Within WC, As₂SiTeO₈ (space group Pm) is found to have a calculated minimum direct energy gap of 1.910 eV.

Within LAK, Hf₂CaSrO₆ (space group P4/mmm) is found to have a calculated minimum direct energy gap of 4.675 eV.

BiSbTe3 (space group Pmc21) was studied in HSE06@PBE, where its calculated minimum direct energy gap equals 0.970 eV.

As measured, SnZnO3 (R3c) has a band gap of 3.4 eV. Within DFT-HSE06, LiNbO3-type SnZnO₃ is found to have a calculated minimum direct energy gap of 2.999 eV.

Within r²SCAN+rVV10, ScGaS2Se (space group P2/m) (remark: doubtful: the gap is so narrow that the bands may be crossed or inverted) is found to have a calculated minimum direct energy gap of 0.157 eV.

Pb₄SSeTe₂ (space group Pm) (at 0.5 gigapascals) was studied in GLLB-SC, where its calculated minimum direct energy gap equals 1.573 eV.

Measurements on ZnMgO2 (alloy, P63mc) find a band gap of 4.5 eV (film). Within optB88-vdW, ZnMgO₂ (space group P4̄m2) ((001) biaxial strain, ε = -1.2%) is found to have a calculated minimum direct energy gap of 2.054 eV.

In experiments on Al2CoO4 (Fd-3m), the band gap is 3.9 eV (powder, nanostructure, diffuse reflectance). Al₂CoO₄ spinel ((001) biaxial strain, ε = +3.6%) was studied in PBE+U, where its calculated minimum direct energy gap equals 3.946 eV.

Within DFT-PBEsol, cubic PbRbBr₃ is found to have a calculated minimum direct energy gap of 1.374 eV.

Within PBE0@PBE, Te₂GeO₆ (space group P2₁/c) (uniaxial strain ε = +1% along [001]) is found to have a calculated minimum direct energy gap of 6.133 eV.

WGeSiS₆ (space group P2) was studied in HSE06@PBE, where its calculated minimum direct energy gap equals 0.890 eV.

Within PW91, Cs4I3Br (space group Im-3m) (at 3 GPa) is found to have a calculated minimum direct energy gap of 4.045 eV.

Within GW (G₀W₀@PBE), CsGeCl₃ (space group R3m) is found to have a calculated minimum direct energy gap of 2.518 eV.

Ag2AlGaSe4 (space group I-4) was studied in DFT-r2SCAN, where its calculated minimum direct energy gap equals 1.278 eV.

Ga₇P₆As (space group R3m) (strained +4.5% in shear between [0001] and [11̄00]) was studied in DFT-PBE, where its calculated minimum direct energy gap equals 1.083 eV.

Within HSE06@PBE, GeZr₂O₆ (space group C2) is found to have a calculated minimum direct energy gap of 6.252 eV.

ZnPb₂SSe₂ (space group I4̄m2) was studied in PBEsol0, where its calculated minimum direct energy gap equals 2.130 eV.

Within DFT-PBE, tetragonal spinel NbZnLiO₄ (+1% biaxial strain in (100), no Poisson relaxation) is found to have a calculated minimum direct energy gap of 3.010 eV.

GeZrN₂ (space group R3̄m) was studied in GW (G₀W₀@PBEsol), where its calculated minimum direct energy gap equals 1.629 eV.

TaK₃O₈ (space group I4̄2m) (+1.5% biaxial strain in (001), no Poisson relaxation) was studied in DFT-PBEsol, where its calculated minimum direct energy gap equals 3.411 eV.

A sheet of WSSe (+0.75% uniaxial strain along a shortest lattice vector) was studied in DFT-PBEsol, where its calculated minimum direct energy gap equals 1.793 eV.

Within PBEsol+D3(BJ), BaBiO2Br (space group I4mm) is found to have a calculated minimum direct energy gap of 2.008 eV.

In experiments on NbLiO3 (R3c), the smallest direct gap is 4.12 eV (optical absorption). Within PBE0@PBE, NbLiO₃ (space group P4/mbm) is found to have a calculated minimum direct energy gap of 4.628 eV.

Within DFT-r2SCAN, ZrGeTe₄ (space group Cmc2₁) is found to have a calculated minimum direct energy gap of 0.390 eV.

Experimentally, Ti2SrBaO6 (alloy, Pm-3m) has a smallest direct gap of 3.96 eV (film, optical transmittance). Ti₂SrBaO₆ (space group Amm2) (uniaxial strain ε = +1% along [100]) was studied in DFT-HSE06, where its calculated minimum direct energy gap equals 3.735 eV.

In experiments on unstrained LaNbO4 (monoclinic fergusonite, C2/c), the band gap is 4.35 eV (powder, UV-vis diffuse reflectance). LaNbO4 (space group P-4m2) (on the lattice of YNbO4) was studied in DFT-PBE, where its calculated minimum direct energy gap equals 1.502 eV.

Within HSE06@PBE, AsPN2Cl4 (space group Cm) is found to have a calculated minimum direct energy gap of 4.441 eV.

Measurements on Zn2MgO3 (alloy, P63mc) find a band gap of 3.99 eV (film, optical transmission). Zn₂MgO₃ (space group P3m1) ((0001) biaxial strain, ε = +1.5%) was studied in GW (G₀W₀@PBE), where its calculated minimum direct energy gap equals 2.437 eV.

WTiO₅ (space group I4mm) was studied in DFT-r2SCAN, where its calculated minimum direct energy gap equals 1.089 eV.

Within HSEsol, Sn₄PbTe₅ (space group I4/mmm) is found to have a calculated minimum direct energy gap of 0.329 eV.

TiZr₂HfO₈ (space group P4̄2m) was studied in DFT-HSE06, where its calculated minimum direct energy gap equals 5.080 eV.

HfS₂ (space group P2₁/c) was studied in DFT-PBE, where its calculated minimum direct energy gap equals 1.188 eV.